MACE-MPA-0 (machine-learned potential) gives CrLi8 in I4/mmm (remark: doubtful: it relaxed to a cell whose proportions differ from the given one's by over 8%) a formation energy of 0.18 eV per atom.
DFT (PBEsol) gives Be$_{2}$BiSb$_{3}$Si$_{2}$ in No. 5 a formation energy of 0.15 eV per atom.
OFR2 predicts that Pd6InSb in P-6m2 (remark: doubtful: it includes the strain energy of another functional's geometry) has a formation energy of -0.41 eV per atom.
DFT (r2SCAN) gives PW$_{3}$ in No. 223 a formation energy of 0.24 eV per atom.
DFT (PBEsol) predicts that Cu$_{2}$NaPSe$_{4}$ in No. 121 has a formation energy of -0.32 eV per atom.
MACE-MPA-0 (machine-learned potential) predicts that KS$_{8}$ in No. 139 has a formation energy of -0.16 eV per atom.
r2SCAN-L gives AuTa$_{3}$Zn$_{2}$ in No. 123 a formation energy of 0.00 eV per atom.
hybrid DFT (HSE06) gives AgCa$_{2}$In$_{4}$Pt in No. 38 a formation energy of -0.59 eV per atom.
DFT (PBEsol) gives Ge$_{3}$O$_{9}$SiSn in No. 5 a formation energy of -1.83 eV per atom.
r2SCAN+rVV10 predicts that HfRh in No. 63 has a formation energy of -0.90 eV per atom. When HfRh (Pm-3m) is measured, the formation enthalpy is -192 kJ/mol (give or take 0.023).
DFT (PBEsol) predicts that indium(III) phosphate in No. 141 has a formation energy of -2.08 eV per atom.
DFT (LDA) gives Ta2NbSe6H3 in Cm (remark: doubtful: it includes the strain energy of another functional's geometry) a formation energy of -0.86 eV per atom.
DFT (PBEsol) predicts that GaPtW$_{6}$ in No. 200 has a formation energy of -0.02 eV per atom.
hybrid DFT (HSE06) gives CuIrMo$_{3}$Ti$_{3}$ in No. 146 a formation energy of -0.25 eV per atom.
DFT (PBEsol) predicts that Al$_{3}$LaN$_{6}$Sc$_{2}$ in No. 156 has a formation energy of -1.40 eV per atom.
DFT (r2SCAN) predicts that As$_{4}$BeMgSi$_{2}$ in No. 82 has a formation energy of -0.32 eV per atom.
DFT (r2SCAN) predicts that CoNiSe$_{2}$ in No. 166 has a formation energy of -0.04 eV per atom.
DFT (r2SCAN) gives Ba$_{4}$Cl$_{4}$ISb in No. 8 a formation energy of -2.42 eV per atom.
DFT (LDA) gives MoRu$_{3}$Si$_{2}$ in No. 123 (remark: doubtful: it includes the strain energy of another functional's geometry) a formation energy of -0.50 eV per atom.
DFT (PBEsol) gives Al$_{4}$As$_{3}$Sb in No. 160 a formation energy of -0.33 eV per atom.
DFT (PBEsol) gives PtCuZn in I4mm a formation energy of -0.29 eV per atom.
PET-MAD-S 1.6 (machine-learned potential) gives CuNbZn in No. 187 a formation energy of -0.04 eV per atom.
DFT (r2SCAN) gives In2GaAl2Sb5 in R3m a formation energy of -0.23 eV per atom.
PET-MAD-S 1.6+D3(BJ) (machine-learned potential) predicts that AgK2Rb2F5 in C2/m has a formation energy of -2.58 eV per atom.
LAK predicts that Au2CdSnTe4 in I-42m (remark: doubtful: it includes the strain energy of another functional's geometry) has a formation energy of -0.25 eV per atom.
PBEsol+D3 gives Mg$_{7}$Sn in No. 225 a formation energy of -0.08 eV per atom.
DFT (PBEsol) gives LuMg$_{2}$Sr in No. 123 a formation energy of -0.01 eV per atom.
r2SCAN+SOC predicts that MgTiAu4 in Cmmm has a formation energy of -0.54 eV per atom.
DFT (PBEsol) predicts that cubic antiperovskite Sr3SiO in Pm-3m has a formation energy of -1.37 eV per atom.
optB88-vdW predicts that Cr$_{3}$MnW$_{2}$ in No. 38 (remark: doubtful: it includes the strain energy of another functional's geometry) has a formation energy of 0.09 eV per atom.
r2SCAN+D3(BJ) predicts that ScCuS2 in P-421m has a formation energy of -1.55 eV per atom.
DFT (LDA) predicts that Ga$_{4}$YZn$_{3}$ in No. 123 (remark: doubtful: it includes the strain energy of another functional's geometry) has a formation energy of -0.20 eV per atom.